DFT (r2SCAN) gives Lu2S3 (space group Pnma) a volume per atom of 20.3 A^3/atom.
r2SCAN+rVV10 gives Na3OsCl8 (space group C222, No. 21) a volume per atom of 26.4 A^3/atom.
DFT (r2SCAN) gives langbeinite-type Rb2Cd2(SO4)3 a volume per atom of 14.8 A^3/atom. In experiments on it, the volume is 14.76 Å³/atom (293 K, diffraction).
r2SCAN+U predicts that Mg30CoAlO32 (space group P4/mmm) has a volume per atom of 9.3 A^3/atom.
DFT (r2SCAN) predicts that Zr2CuZn6 (space group P-3m1, No. 164) has a volume per atom of 15.7 A^3/atom.
r2SCAN+U gives TlPuCl5 (space group C2/c) a volume per atom of 33.9 A^3/atom.
DFT (r2SCAN) predicts that V5Cr3 (space group P4/mmm, No. 123) has a volume per atom of 12.6 A^3/atom.
DFT (r2SCAN) gives Y2FeSn4 (space group Amm2, No. 38) a volume per atom of 24.4 A^3/atom.
r2SCAN+rVV10 gives RbSb2Br7 (space group P-1, No. 2) a volume per atom of 34.3 A^3/atom.
DFT (r2SCAN) gives K2Na2F5 (space group C2/m, No. 12) a volume per atom of 15.6 A^3/atom.
DFT (r2SCAN) predicts that Gd3Mg2Au3In (space group Amm2, No. 38) has a volume per atom of 23.1 A^3/atom.
r2SCAN+rVV10 gives Pb3O(BO3)F (space group Pbcm, No. 57) a volume per atom of 16.2 A^3/atom.
r2SCAN+U gives MnF3 (space group Pbam) a volume per atom of 14.0 A^3/atom. In the lab, MnF3 (C2/c) shows a volume of 12.55 Å³/atom (diffraction).
DFT (r2SCAN) predicts that Ni2PdTe4 (space group Fd-3m) has a volume per atom of 23.0 A^3/atom.
DFT (r2SCAN) gives Ni2Zn (space group Pnma, No. 62) a volume per atom of 11.2 A^3/atom.
r2SCAN+U predicts that sanguite (KCuCl3) (space group P2_1/c, No. 14) has a volume per atom of 24.1 A^3/atom. As measured, KCuCl3 (P21/c) has a volume of 24.06 Å³/atom (diffraction).